First-principles data

Al2 Ga1 In1 P4 [Amm2, #38], (001)-plane biaxial strain: +0.5% by HSE06 => calculated minimum direct energy gap 2.198 eV
InAl$_{2}$P$_{2}$As [Imm2, No. 44] by SCAN+rVV10 => enthalpy of formation -0.55 eV atom⁻¹
TiCu$_{2}$Ga [P4/mmm, No. 123] by r2SCAN+SOC => density of electronic states g(E) within roughly 0.2 eV on either side of the Fermi level 0.932 states/eV per atom, average v$_{F}$ 3.369 10⁵ m/s, relative energy vs. the Fm-3m polymorph 104.1 meV/atom
CaSiAs$_{2}$ [I-42d, No. 122] by PBEsol => volume 23.3 Å^3/atom
HfMoS$_{2}$Te$_{2}$ [P3m1, No. 156] by r2SCAN+rVV10 => enthalpy of formation -0.86 eV atom⁻¹
Pt6CdAg3 [Pm], +1.5% biaxial strain in the (010) plane by r²SCAN (remark: doubtful) => E$_{strained}$ − E$_{unstrained}$ 7.178 meV/atom
TaVIr$_{2}$O$_{8}$ [Immm, No. 71], (001) biaxial strain, ε = +1% by r²SCAN => cell parameter a 6.247 angstrom, cell parameter along the b axis 6.510 angstrom, lattice constant c 6.476 angstrom, D$_{calc}$ 9.386 g/cc, average distance from each atom to its closest neighbor 1.983 angstrom, distance from iridium to the closest atom in its first coordination shell 1.993 angstrom
Ta$_{2}$HfMoP$_{4}$ [P3m1, No. 156] by PBEsol => enthalpy of formation -1.00 eV atom⁻¹
YNi$_{2}$Si$_{2}$ [I4/mmm, No. 139] by LDA => enthalpy of formation -0.95 eV atom⁻¹
ZnGa2SnN4 [I-42m] by PBEsol => calculated minimum direct energy gap 0.682 eV
TaNb3W2Mo2 [I4mm] by MACE-MPA-0 (machine-learned potential) => enthalpy of formation -0.10 eV atom⁻¹
Zr$_{3}$IrCoNiAl$_{3}$ [P-6, No. 174] by PBEsol+DMFT => calculated band gap 0.00 eV
La$_{2}$Ru$_{2}$GeSi [P4mm, No. 99], at 2 gigapascals by PBEsol => wavenumber of the lowest-lying optical phonon at the Brillouin zone centre (negative if imaginary) 98.16 1/cm
ScV2N3 [Immm], on the lattice of ScTi2N3 by rSCAN => density of electronic states g(E) within roughly 0.2 eV on either side of the Fermi level 0.684 states/eV per atom
Co$_{2}$VSi$_{3}$ [P-4m2, No. 115] by HSE06 => volume 12.7 Å^3/atom
Ti$_{2}$PdN [R3m, No. 160] by PBEsol => wavenumber of the lowest-lying optical phonon at the Brillouin zone centre (negative if imaginary) 81.51 1/cm, phonon resistivity ρ$_{ph}$ perpendicular to c at T = 300 K 32.75 uOhm cm, phonon-limited resistivity along the c axis at 300 K 108.3 uOhm cm, dimensionless electron–phonon coupling λ$_{el}$-ph 0.518, electron mean free path λ (300 K) 3.416 nm
Ag$_{2}$B$_{2}$TeS$_{2}$Se [C2, No. 5] by TPSS (remark: doubtful: the cell and its end members may not have kept one structure) => mixing enthalpy with respect to C2 Ag$_{2}$B$_{2}$S$_{3}$Se and C2 Ag$_{2}$B$_{2}$Te$_{3}$Se -7.590 meV/atom
Cs$_{2}$Sr$_{2}$BiAs [P4mm, No. 99] by PBEsol => enthalpy of formation -0.76 eV atom⁻¹
TeSeO6 [R-3] by LDA (remark: without LO-TO splitting) => highest-frequency Γ mode without LO–TO splitting 766 1/cm
Nb$_{2}$Ge [P4/nmm, No. 129] by rev-vdW-DF2 => enthalpy of formation -0.38 eV atom⁻¹
Ga$_{2}$PN [P4/mmm, No. 123], +2.4% (001) biaxial strain, out-of-plane dimension fixed by HSE06 => density of electronic states g(E) within roughly 0.2 eV on either side of the Fermi level 0.371 states/eV per atom, average v$_{F}$ 5.318 10⁵ m/s, E$_{strained}$ − E$_{unstrained}$ 14.96 meV/atom, mean biaxial stress (tension positive) 6.813 GPa
Sc4GaPS2 [P2/m] by PBEsol => volume 18.1 Å^3/atom
D019 Fe$_{3}$Sn, applied [11-20]–[0001] shear of +3.6% by LDA => magnetization M 1.84 μ_B/atom [expt.: unstrained Fe3Sn (P63/mmc): saturation moment per atom 1.7 μB (single crystal, 2 K, SQUID magnetometry)]
Na$_{2}$MoBr$_{6}$ [R-3, No. 148] by rVV10 => elastic stiffness c13 10.71 GPa, elastic stiffness c33 27.57 GPa, elastic stiffness c44 8.13 GPa, maximum local spin moment 1.662 μB, polycrystalline Poisson's ratio ν (Hill average) 0.297
Ti4As4Te3Se [C2] by LDA => density of electronic states g(E) within roughly 0.4 eV on either side of the Fermi level 0.245 states/eV per atom
Al$_{6}$P$_{2}$AsSb$_{3}$ [P3m1, No. 156], (11-20) biaxial strain, ε = +3% by HSE06 => volume 26.2 Å^3/atom
Sn$_{2}$Cu [I4/mcm, No. 140] by PBEsol => enthalpy of formation 0.00 eV atom⁻¹
La$_{2}$TeSeF$_{2}$ [Amm2, No. 38] by PBEsol => ω$_{max}$(Γ) of the simulation cell 309.2 1/cm
CdTlF$_{6}$ [R-3, No. 148] by PBEsol => volume 16.9 Å^3/atom
Ir$_{3}$PtAl$_{4}$ [P4/mmm, No. 123] by PET-OMAD-S (machine-learned potential) => Hill shear modulus 79.93 GPa, Hill-averaged Young's modulus 212.9 GPa, elastic stiffness c11 346.4 GPa, elastic stiffness c12 132.5 GPa, elastic stiffness c13 188.3 GPa, elastic stiffness c33 220.5 GPa
MgCdZnTeSe$_{2}$ [C2, No. 5] by RS-DDH => calculated band gap 2.25 eV
Be$_{3}$CdTe$_{4}$ [Cm, No. 8] by LDA => hole effective mass (harmonic mean over directions) 0.349 m_0, mixing enthalpy with respect to P63mc CdTe and P63mc BeTe 59.63 meV/atom